{"formula": "tetragonal CoIn3", "sg": "P42/mnm, #136", "case": "ε_[110] = +2.25%, uniaxial", "xc": "DFT (r2SCAN)", "volume [Å³/atom]": 21, "observed": "unstrained CoIn3 (P42/mnm): volume 20.70 Å³/atom (diffraction)"}
{"formula": "Ga7P4Sb3", "sg": "R3m", "case": "+1.5% biaxial strain in the (11-20) plane", "xc": "DFT (r2SCAN)", "volume [Å³/atom]": 24}
{"formula": "hexagonal Cu2GaFeO4", "sg": "P-6m2, #187", "xc": "SevenNet-0 (machine-learned potential)", "volume [Å³/atom]": 12}
{"formula": "full-Heusler MnCo2Si", "case": "under biaxial strain of +1.2% in the (001) plane", "xc": "PET-OMat-S (machine-learned potential)", "volume [Å³/atom]": 11, "observed": "unstrained MnCo2Si (Fm-3m): volume 11.09 Å³/atom (diffraction)"}
{"formula": "GeNi6Ga", "sg": "P4/mmm", "xc": "MACE-MPA-0 (machine-learned potential)", "volume [Å³/atom]": 11}
{"formula": "hexagonal HfZrAl", "sg": "P63/mmc, #194", "xc": "vdW-DF", "volume [Å³/atom]": 21}
{"formula": "δ-Pd2Al3", "xc": "TM", "volume [Å³/atom]": 16}
{"formula": "rhombohedral TlTaF6", "sg": "R-3m, #166", "xc": "hybrid DFT (HSE06)", "volume [Å³/atom]": 19}
{"formula": "ScPb2TaO6", "sg": "P4/mbm", "case": "-1% uniaxial strain along [100]", "xc": "DFT (r2SCAN)", "volume [Å³/atom]": 13}
{"formula": "TiNi4Al5", "sg": "P4/mmm", "case": "-2% biaxial strain in the (001) plane", "xc": "TPSS", "volume [Å³/atom]": 12}
{"formula": "monoclinic TiSnS2Se2", "sg": "C2/m, #12", "xc": "DFT (LDA)", "volume [Å³/atom]": 21}
{"formula": "TaNbMn2Ni4", "sg": "P4/mmm", "xc": "DFT (PBEsol)", "volume [Å³/atom]": 12}
{"formula": "cubic Ti2Ir", "sg": "Fd-3m, #227", "xc": "DFT (PBEsol)", "volume [Å³/atom]": 16}
{"formula": "Mg3TeSe2", "sg": "Immm", "xc": "hybrid DFT (HSE06)", "volume [Å³/atom]": 22}
{"formula": "cubic TaPtCoZn", "sg": "F-43m, #216", "xc": "DFT (r2SCAN)", "remark": "not the ground state", "volume [Å³/atom]": 15}
{"formula": "ZrCu4Mg", "sg": "F-43m", "xc": "DFT (LDA)", "volume [Å³/atom]": 14}